DFT results

| formula | space group | case | functional | volume [Å³/atom] | experiment |
|---|---|---|---|---|---|
| Sr₃W₂O₉ | C2/c | - | DFT-r2SCAN | 12.9 | - |
| CsTlAg₂I₄ | P4/mcc | - | r2SCAN+rVV10 | 35.6 | - |
| Cu₂GeTe₃ | Pnma | - | DFT-r2SCAN | 27.8 | - |
| Sr₂Y₃N₃H₄ | I4/mmm | - | DFT-r2SCAN | 14.2 | - |
| W₁₅O₃₇N₃ | C2/m | - | DFT-r2SCAN | 13.4 | - |
| GaAlGe₂Si₄Te₂ | R3m | - | r2SCANh | 25.0 | - |
| Mg₄VO₅ | P6₃/mmc | - | r2SCAN+U | 9.4 | - |
| Li₃LaSb₂ | P-3m1 | - | DFT-r2SCAN | 23.2 | - |
| La₂Si₇C₅N₄F₂ | Cmc2₁ | - | DFT-r2SCAN | 11.6 | - |
| Ge₅As₄P₂₅ | C2 | - | r2SCAN+rVV10 | 21.4 | - |
| AlSb | Pm-3n | - | DFT-r2SCAN | 36.7 | AlSb (F-43m): volume 28.86 Å³/atom (diffraction) |
| SrZnI₄ | Pnma | - | r2SCAN+rVV10 | 42.2 | - |
| Na₂S₃ | Pnma | - | r2SCAN+rVV10 | 21.0 | - |
| Ti₂InN MAX phase | - | - | DFT-r2SCAN | 14.3 | - |
| Hf₃V₄O₁₆ | P-1 | spin-restricted | r2SCAN+U | 12.5 | - |
| Ge5P12Se5 | P21/m | - | r2SCAN+rVV10 | 23.9 | - |